DFT results

Al3PAs2 (P3m1) (cell parameters taken from Ga3PAs2) was studied in DFT-HSE06, where its computed band gap Eg equals 2.11 eV.
Na2CO3 (C2/m) (biaxially strained by +3% in the (001) plane) was studied in DFT (LDA) (remark: doubtful), where its harmonic mean of the directional hole effective masses equals 3.468 mₑ.
Within SCAN, rock-salt ScN (Fm-3m) is found to have a V/N of 11.3 Å^3/atom. Experiment gives it a volume of 11.46 Å³/atom (diffraction).
Within DFT-PBE, Ni2Co3Al3 (P4mm) (remark: doubtful: it includes the strain energy of another functional's geometry) is found to have a ΔEf of -0.21 eV/atom.
SrBiO3 (P21/c) (+4.5% biaxial strain in the (001) plane) was studied in DFT-PBEsol, where its E_strain equals 41.08 meV atom⁻¹ and its mean biaxial stress (tension positive) equals 9.213 GPa.
Within vdW-DF-cx, klockmannite CuSe (P63/mmc) is found to have a computed band gap Eg of 0.00 eV.
ScBa2BiO6 (P4/mmm) (biaxially strained by +3% in the (001) plane) was studied in PET-OMat-S (machine-learned potential), where its V/N equals 16.3 Å^3/atom.
Within DFT-r2SCAN, a 2D slab of TiSSe (cell parameters taken from ZrSSe) (remark: doubtful) is found to have an ionisation energy of 5.93 eV.